Computed values

1. trigonal Au4Ge4BiSb3 [P3m1, No. 156]: DFT-HSE06 ΔHf 0.13 eV/atom
2. rhombohedral tungsten oxide (W2O3) [R-3c, No. 167]: DFT-PBEsol average DOS within approximately ±0.4 eV of the Fermi level 0.117 states/eV per atom, highest phonon frequency at q = 0 for the cell used in the calculation 725.5 1/cm
3. Cs2NaAlBr6 [Fm-3m]: DFT-r2SCAN ΔHf -1.83 eV/atom
4. trigonal Ga2Al2N3P [P3m1, No. 156], uniaxially strained by +1.6% along [1-100]: DFT-PBEsol (remark: doubtful) EPC constant λ 0.165, mean free path le of conduction electrons at 300 K 40.35 nm
5. cubic intermetallic NbIrCuAl [F-43m, No. 216]: optB88-vdW elastic constant C44 75.06 GPa, Poisson's ratio (Voigt–Reuss–Hill average) 0.433
6. tetragonal ordered CsBaAs0.5Sb0.5 [P4mm, No. 99]: PET-OMAD-S+D3(BJ) (machine-learned potential) cell volume per atom 43.8 Å³ per atom
7. tetragonal Hf3TiCN3 [P4/mmm, No. 123]: MACE-MPA-0 (machine-learned potential) cell volume per atom 11.4 Å³ per atom
8. WMo2S2Se4 [Cm]: PET-OMat-S+D3(BJ) (machine-learned potential) lowest optical phonon frequency at Γ (imaginary shown as negative) 93.69 1/cm
9. B2 PdCu [Pm-3m]: PET-OMAD-S (machine-learned potential) (remark: without LO-TO splitting) ω_max(Γ) 220 1/cm
10. monoclinic radium sulfide (RaS2) [C2/c, No. 15]: DFT-HSE06 lowest optical phonon frequency at Γ (imaginary shown as negative) 50.32 1/cm
11. rhombohedral LuInB2O6 [R-3, No. 148]: DFT-PBEsol calculated Eg (direct) 4.167 eV
12. vacancy-ordered double perovskite Cs2SnCl6: PET-OMAD-S (machine-learned potential) cell volume per atom 30.8 Å³ per atom; vs measured: volume 30.78 Å³/atom (diffraction)